DFT results

## wurtzite boron nitride, (10-10) facet, 11.0 Å slab
r2SCAN meta-GGA results
electron affinity χ: 2.28 eV
observed: BN (cubic, F-43m): electron affinity -0.3 eV

## orthorhombic ScNbRu₂Si₂ in Pmn2₁
r2SCAN meta-GGA results
DOS near EF (about ±0.4 eV): 0.491 states/eV per atom

## monoclinic In₄AlGa₃N₈ in Pm
DFT-LDA results
hole effective mass mh* harmonically averaged over directions: 0.316 m0
enthalpy of mixing ΔH_mix from the Pm end members InGaN₂ and InAlN₂: -3.544 meV/atom

## SnSiGe2 in P63mc, Nb substituting for Sn, under +0.8% of biaxial strain in the (0001) plane (on the ordered crystal's own axes), 12.5% Nb
DFT (PBEsol) results
DOS near EF (about ±0.4 eV): 0.187 states/eV per atom

## W3Mo2 in C2/m, (001) surface, 14.9 Å film
PW91 results
computed band gap Eg: 0.00 eV

## monoclinic ZnSnO₃ (zinc metastannate) in C2/m, (001) facet, 18.0 Å slab
DFT (PBE) results
electron affinity χ: 6.32 eV

## vacancy-ordered double perovskite cesium tin(IV) chloride, (111) facet, 6.2 Å slab
PET-OMAD-S+D3(BJ) (machine-learned potential) results
γ_surf: 0.19 J m-2

## rhombohedral Ca₂Pd₃Ge in R-3m, neutral Ge vacancy, 24-atom host supercell
optB86b-vdW results
DOS near EF (about ±0.4 eV): 0.390 states/eV per atom

## orthorhombic ZrGeSi in F222, (110) facet, 6.6 Å slab
r2SCAN meta-GGA results
computed band gap Eg: 0.00 eV

## scheelite-type PWO, (001) facet, 6.1 Å slab
DFT (PBE) results
mean nearest-neighbour (NN) spacing: 1.926 angstrom
slab thickness between the outermost nuclei: 4.787 angstrom
minimum nearest-neighbour distance: 1.766 angstrom

## Ti₂AlN MAX phase
r2SCAN meta-GGA results
unit-cell edge length a: 2.981 angstrom
cell length c: 13.62 angstrom
observed: a = 2.999, c = 13.65 Å

## monoclinic Co₄NiSi₁₀ in C2/m, neutral native Si interstitial, 45-atom supercell, referenced to the pure elements
DFT (PBE) results
E_f: 2.50 eV

## Fe3Sn in Fm-3m, (110) surface, 6.3 Å film
RPBE results
WF: 4.17 eV

## monoclinic PdNiGeSi in P2₁/m, (010) facet, 5.1 Å slab
r2SCAN meta-GGA results
WF: 4.55 eV

## HfTiC2 in R-3m, N substituting for C, 1 in 14
AM05 results
remark: doubtful: it includes the strain energy of another functional's geometry
ΔE_sub: -2.62 eV

## trigonal In₂GaAs₃ in P3m1, (11-20) facet, 8.6 Å slab
DFT (PBE) results
γ_surf: 0.43 J m-2

## Sr2ZrTiO6 in I4/m
DFT (PBE) results
unit-cell edge length a: 5.682 angstrom
cell length c: 8.156 angstrom

## GaBAl2N4 in Pm
DFT (PBEsol) results
mean high-frequency relative permittivity: 5.055
n_avg (long-wavelength limit, mean over directions): 2.248

## rhombohedral InSbSTe₂ in R3m, nanosheet, 1-layer slab
PBEsol+D3 results
remark: doubtful
electron affinity χ: 4.92 eV

## tetragonal BaCo₂As₂ in I4/mmm, (101) facet, 7.3 Å slab
r2SCAN+rVV10 results
computed band gap Eg: 0.00 eV
observed: bulk BaCo2As2 (I4/mmm): band gap 0 eV (metallic, no gap)

## trigonal HgCdSTe in P3m1, (11-20) facet, 6.6 Å slab
r2SCAN meta-GGA results
electron affinity χ: 4.12 eV

## orthorhombic InGaP₂ in Pmn2₁, (100) facet, 8.0 Å slab
rSCAN results
remark: doubtful: it includes the strain energy of another functional's geometry
γ_surf: 0.76 J m-2

## monoclinic SnSi₅GeC₅ in Cm
PET-OMat-S (machine-learned potential) results
bulk modulus B: 156 GPa

## orthorhombic WHfO₄ in Pmn2₁
PET-MAD-S 1.6 (machine-learned potential) results
volume per atom: 11.9 Å³/atom